Computed values

Hf3N7Ti4 in R-3m, #166 (+1.6% (0001) biaxial strain) was studied in PBE, where its cell parameter a equals 3.152 Å, its unit cell dimension c equals 52.34 Å, its ρ_calc equals 9.127 g/cm^3, its avg. NN distance r_NN equals 2.198 Å, its shortest Ti–neighbor distance in the first coordination shell equals 2.160 Å and its longest Ti bond length in the first coordination shell equals 2.203 Å.

GaLuO3 in R3c, #161 was studied in HSE06@PBE, where its calculated band gap equals 5.6 eV.

Within r2SCAN, potassium hexachlorostannate in Fm-3m, #225 (remark: doubtful: it includes the strain energy of another functional's geometry) is found to have a formation energy per atom of -1.7 eV/atom. When K2SnCl6 (Fm-3m) is measured, the formation enthalpy is -362.9 kcal/mol (single crystal).

cuprous chromite in C2/m, #12 was studied in PBEsol, where its largest local spin magnetic moment μ_spin equals 2.262 μB. As measured, CuCrO2 (R-3m) has an ordered moment of 2.8 μB (for Cr, give or take 0.2, the largest moment of an elliptical helix, at 5 K, by neutron diffraction, on a single crystal).

NbAs in I41md (+3.6% uniaxial strain along [001]) was studied in SevenNet-l3i5 (machine-learned potential), where its volume per atom equals 18 Å3/atom. When unstrained NbAs (I41md) is measured, the volume is 17.39 Å³/atom (diffraction).

Within AM05, N4Nb2TaTi in R-3m, #166 is found to have a density of electronic states g(E) within roughly 0.2 eV on either side of the Fermi level of 0.418 states/eV per atom.

15R-zinc sulfide (-3.6% uniaxial strain parallel to [11-20]) was studied in PBEsol, where its volume per atom equals 19 Å3/atom. Experiment gives unstrained ZnS (15-layer polytype, R3m) a volume of 19.85 Å³/atom (diffraction).

CuAu-ordered In0.5Ga0.5Sb in P-4m2, #115 was studied in PBEsol, where its bulk modulus equals 47 GPa.